As measured, SnS (Pnma) has a bulk modulus of 38.68 GPa (polycrystal, 97% dense, ultrasonic speeds). According to DFT (LDA), rock-salt tin monosulfide has a bulk modulus K of 65 GPa.
According to PET-OMAD-S (machine-learned potential), Cd3SSeTe (Cm) has a bulk modulus K of 49 GPa.
At the DFT-PBEsol level, B2 rhodium aluminide (Pm-3m) shows a bulk modulus K of 213 GPa.
Experiment gives InN (P63mc) a bulk modulus of 126 GPa (powder). According to DFT-PBEsol, wurtzite indium nitride has a bulk modulus K of 135 GPa.
At the EAM (force field) level, CuCoPtNi (Pmmm) shows a bulk modulus K of 189 GPa.
At the PET-OMAD-S (machine-learned potential) level, ZrTiSi2 (Pmmm) shows a bulk modulus K of 124 GPa.
When TaP (I41md) is measured, the bulk modulus is 225 GPa (synchrotron XRD in a diamond anvil cell). At the DFT-PBEsol level, TaP (Fm-3m) shows a bulk modulus K of 200 GPa.
According to SevenNet-0 (machine-learned potential), Pb3BPO3 (P63/mmc) has a bulk modulus K of 59 GPa.
According to DFT (LDA), ordered Sn0.5Ge0.5S (P4/mmm) has a bulk modulus K of 70 GPa.
At the PET-OMat-S (machine-learned potential) level, ordered Mg0.25Cd0.125Zn0.625Se (R3m) shows a bulk modulus K of 51 GPa.
According to PET-OMAD-S (machine-learned potential), WP (tungsten phosphide) (P-6m2) has a bulk modulus K of 245 GPa.
According to GFN1-xTB (tight binding), GaAlAs2 (P3m1) has a bulk modulus K of 61 GPa.
At the Stillinger-Weber (force field) level, Cd3ZnTe4 (Pm) shows a bulk modulus K of 45 GPa.
At the MACE-MPA-0 (machine-learned potential) level, Ba2LuNbO6 (Fm-3m) shows a bulk modulus K of 144 GPa.
At the PET-OMAD-S+D3(BJ) (machine-learned potential) level, LiSbSe2 (Cm) (remark: doubtful: the cell is unstable against strain in DFT) shows a bulk modulus K of 50 GPa.
At the optB88-vdW level, YAlN2 (P3m1) shows a bulk modulus K of 130 GPa.